First-principles data

Al2PSb(11-20) surface in R3m, No. 160, slab thickness = 16.6 Å by PBE0@PBE => calculated electronic band gap 1.70 eV
Li5ReO6 in C2/m, No. 12 by PBE0 => calculated electronic band gap 4.07 eV
SnGeSeTe in R3m, (11-20) surface, 8.3 Å film by HSE06 => calculated electronic band gap 0.99 eV
SiGeO4 in P21/c, No. 14 by PBEsol0 => calculated electronic band gap 4.31 eV
chalcopyrite copper aluminum diselenide(110) surface, slab thickness = 6.0 Å by PBE => calculated electronic band gap 0.75 eV [observed: bulk CuAlSe2 (I-42d): band gap = 2.67 eV (295 K)]
α-FeSO4 in Cmcm by HSE06 => calculated electronic band gap 3.87 eV
GaI3O9 in P63, No. 173 by HSE06@PBE => calculated electronic band gap 4.89 eV [observed: optical gap = 3.94 eV (at an unstated temperature, by optical measurement)]
Rb2Pd3Se4(010) surface in Fddd, No. 70, slab thickness = 8.3 Å by PBE => calculated electronic band gap 0.00 eV
Ti2SeS(100) surface in Imm2, No. 44, slab thickness = 8.4 Å by PBE => calculated electronic band gap 0.00 eV
rutile-type silica(110) surface, slab thickness = 12.0 Å by HSE06 => calculated electronic band gap 5.63 eV [observed: bulk SiO2 (P42/mnm): optical gap = 8.75 eV (single crystal, 290 K, optical absorption threshold)]
MnPSe3 (manganese phosphorus triselenide) in R-3, No. 148, 2D slab, 2-layer by r2SCAN+rVV10 (remark: not the ground state; doubtful: so small a gap may close between the k-points) => calculated electronic band gap 0.10 eV [observed: bulk MnPSe3 (rhombohedral van der Waals layered, R-3): band gap = 2.27 eV (optical absorption)]
In2Ga3AlP6 in C2 by HSE06@PBE => calculated electronic band gap 2.12 eV
As4SeS5, 2D slab by HSEsol => calculated electronic band gap 3.07 eV
2H-tin disulfide in P-3m1, No. 164, 2D slab, 3-layer by LDA (VWN) => calculated electronic band gap 1.29 eV [observed: SnS2 (P-3m1): band gap = 2.27 eV (monolayer)]
Hf2TiS3Se3 in Cm, sheet, 2 layers by HSE06 => calculated electronic band gap 0.98 eV
Zn4SnSiO8 in F-43m, No. 216 by r2SCAN => calculated electronic band gap 2.05 eV
wurtzite-stannite Cu2MnGeS4 by HSEsol => calculated electronic band gap 1.77 eV [observed: band gap = 2.21 eV (orthorhombic wurtz-stannite, powder, diffuse reflectance UV-vis-NIR)]
RhPd in R-3m, (10-11) surface, 4.7 Å film by PBEsol => calculated electronic band gap 0.00 eV
SnSSe in Cm, No. 8, 2D slab, 2-layer by PBE+D3(BJ) => calculated electronic band gap 0.85 eV [observed: SnSSe (alloy, P-3m1): band gap = 1.59 eV (nanostructure, diffuse reflectance)]
NaNCO(11-20) surface in R3m, No. 160, slab thickness = 3.5 Å by HSE06@PBE => calculated electronic band gap 6.22 eV
rock salt cesium bromide(001) surface, slab thickness = 3.6 Å by PBEsol => calculated electronic band gap 4.21 eV [observed: bulk CsBr (Pm-3m): band gap = 7.3 eV]
Al3P2As(100) surface in Imm2, No. 44, slab thickness = 11.8 Å by HSE06@PBE => calculated electronic band gap 1.90 eV
zinc blende aluminum antimonide(110) surface, slab thickness = 4.4 Å by r2SCAN => calculated electronic band gap 1.71 eV [observed: bulk AlSb (F-43m): band gap = 1.68 eV (27 K)]
GaAlN2(11-20) surface in P3m1, No. 156, slab thickness = 7.9 Å by PBEsol => calculated electronic band gap 2.15 eV